Experimentally, unstrained Ag3Sb (Pmm2) has a volume of 18.69 Å³/atom (diffraction). PET-OMAD-S (machine-learned potential) predicts that dyscrasite (Ag3Sb) [Pmm2, orthorhombic] (biaxially strained by +1.5% in the (001) plane) has an average volume per atom of 19.0 Å³/atom. DFT-PBEsol gives Sn2CuAuAg4 [Amm2, orthorhombic] (constrained to the Ni4AuCuSn2 lattice) a nearest-neighbor distance averaged over all atoms of 2.617 Å and an average nearest-neighbor distance at the 12-coordinate Ag site of 2.683 Å. PET-OMat-S (machine-learned potential) predicts that ZnMgO2 [P3m1, trigonal] (pressure: 2.5 GPa) has an average volume per atom of 12.1 Å³/atom. DFT-PBE gives AlCrO2Cl2 [Pmm2, orthorhombic] (uniaxial [010] strain of -1.5%) a net spin moment of 0.50 Bohr magnetons per atom. DFT-r2SCAN predicts that B20 cobalt monogermanide [P2_13, cubic] (pressure: 5 GPa) has an average volume per atom of 11.7 Å³/atom. PET-MAD-S 1.6 (machine-learned potential) predicts that CuTlSn2P4 [I-4] (remark: without LO-TO splitting) has a highest-frequency Γ mode without LO–TO splitting of 336 cm-1. When CaRuO3 (Pnma) is measured, the volume is 11.29 Å³/atom (diffraction). DFT-r2SCAN predicts that CaRuO3 (calcium ruthenium trioxide) [I4/mcm, tetragonal] has an average volume per atom of 11.5 Å³/atom. DFT (LDA) gives ZnLa [Pm-3m, cubic] a near-Fermi-level density of states (DOS, window half-width ≈ 0.2 eV) of 0.998 states/eV per atom, an average band velocity magnitude at EF of 4.289 10⁵ m/s, a free-carrier plasma energy averaged over all directions of 5.058 eV and an orientation-averaged ρλ product of 10.76 10⁻¹⁶ Ω m². DFT-PBEsol gives WTeReSe9 [P3m1, trigonal] a computed Eg of 0.00 eV. In experiments on Si0.5Ge0.5 (alloy, amorphous), the optical gap is 1.45 eV (film, hydrogenated a-Si,Ge:H, about 50 at.% Ge, glow discharge, Tauc plot). DFT-PBE predicts that SiGe [R-3m, rhombohedral] (uniaxial [11-20] strain of -1%) has a computed Eg of 0.28 eV. PET-OMat-S (machine-learned potential) gives YSc2N3 [P-3m1, trigonal] a formation enthalpy of -1.86 eV/atom. When Te (P3221) is measured, the C44 is 32.7 GPa (single crystal), the Poisson's ratio is 0.33 (hexagonal), the longitudinal speed of sound is 2610 m/s (hexagonal, 293 K), the transverse speed of sound is 1.41 km/s (polycrystal, 98% dense, ultrasonic pulse-echo) and the Debye temperature is 153 K (trigonal). PBE+D3(BJ) gives trigonal tellurium a C44 of 48.65 GPa, a Poisson's ratio (Hill) of 0.234, a polycrystalline longitudinal sound velocity of 3.286 km s⁻¹, a vt (polycrystal) of 1.936 km s⁻¹ and a Debye temperature (elastic) of 199.8 K. DFT-PBEsol gives AlPO4 (aluminum phosphate) [I-4, tetragonal] (biaxially strained by -1.5% in the (001) plane) an E_strain of 0.718 meV per atom and an average in-plane normal stress (+ tensile, − compressive) of -0.489 GPa. Measurements on TiN (Fm-3m) find a shear modulus of 192 GPa (cubic), a Young's modulus of 450 GPa (298 K), a C11 of 625 GPa (cubic) and a C12 of 165 GPa (cubic). DFT-PBEsol gives rock salt titanium nitride a near-Fermi-level density of states (DOS, window half-width ≈ 0.2 eV) of 0.405 states/eV per atom, an average band velocity magnitude at EF of 7.294 10⁵ m/s, a Voigt–Reuss–Hill shear modulus of 202.5 GPa, a Young's modulus E in the Hill approximation of 497.0 GPa, a C11 of 650.0 GPa and a C12 of 130.3 GPa. PBEsol+D3(BJ) gives Ga3InO6 [Cm, monoclinic] an average volume per atom of 11.4 Å³/atom. DFT-PBEsol predicts that HfNiGeSi [Pmn21] (-1.2% biaxial strain in the (010) plane) has an average volume per atom of 14.5 Å³/atom.